1. GaBSb2 (P-4m2): DFT (PBEsol) K_0 72 GPa
2. zinc-blende InP (F-43m): DFT (PBEsol) Tr(κ_L)/3 at 300 K 62.53 W m-1 K-1, average lattice thermal conductivity of the isotopically pure crystal at 300 K 63.20 W m-1 K-1; vs experimental value: thermal conductivity = 68 W/(m K) (300 K, handbook value)
3. rock-salt TiC (Fm-3m): AM05 (remark: without LO-TO splitting) highest optical phonon frequency at Γ 546 cm^-1
4. TiMoGe2 (P4mm): DFT (PBEsol) wavenumber of the lowest-lying optical phonon at the Brillouin zone centre (negative if imaginary) 132.5 cm^-1, ρ_ab (phonon-limited, 300 K) 11.38 micro-ohm cm, ρ_c (phonon-limited, 300 K) 47.93 micro-ohm cm, electron-phonon coupling constant λ 0.344, mean free path l_e of conduction electrons at 300 K 8.178 nm